formula & space group & case & functional & remark & computed smallest direct gap [eV] & lab value \\
\hline
As2Te3 & - & sheet, +1.6% biaxial strain in its plane & PBE+D3 & - & 0.679 & - \\
CdGeO$_3$ (cadmium metagermanate) & R-3c & ε$_{biax}$ = +1% in the (0001) plane & WC & - & 0.927 & - \\
magnesium cadmium zinc oxide (Mg$_6$CdZnO$_8$) & P4/mmm & - & HSE06 hybrid DFT & - & 4.962 & - \\
barium calcium titanium oxide (BaCaTi$_2$O$_6$) & Pm & at 12 gigapascals & HSE06 hybrid DFT & - & 3.555 & - \\
ScH$_2$F & P4/mmm & - & PW91 & - & 2.222 & - \\
tin cadmium oxide (SnCdO$_2$) & P4mm & same cell size and shape as SnGeO$_2$ & PW91 & doubtful: the gap is so narrow that the bands may be crossed or inverted & 1.062 & - \\
SnO & Pmn21 & -0.5% biaxial strain in the (010) plane & PBE+D3(BJ) & - & 1.826 & unstrained SnO (P4/nmm): smallest direct gap = 2.27 eV \\
gamma-GaSe & R3m & +2% biaxial strain in the (0001) plane, other dimensions held & PBE0@PBE & doubtful: the step to a band edge, which was taken from another method's bands, may not hold here & 1.371 & unstrained GaSe (R3m): band gap = 2.0 eV \\
potassium rubidium gold oxide (KRbAu$_2$O$_4$) & Amm2 & - & HSE06@PBE & - & 3.812 & - \\
cubic diamond (carbon) & - & - & DFT-LDA & - & 5.642 & smallest direct gap = 7.3 eV (diamond, Γ25'v to Γ15c) \\
vacancy-ordered double perovskite PdCs$_2$I$_6$ & - & -2% [110] uniaxial strain & HSE06 hybrid DFT & - & 0.395 & - \\
barium titanium tin oxide (Ba$_2$TiSnO$_6$) & P4/mmm & +2.4% (001) biaxial strain, out-of-plane dimension fixed & GGA-PBEsol & - & 1.933 & - \\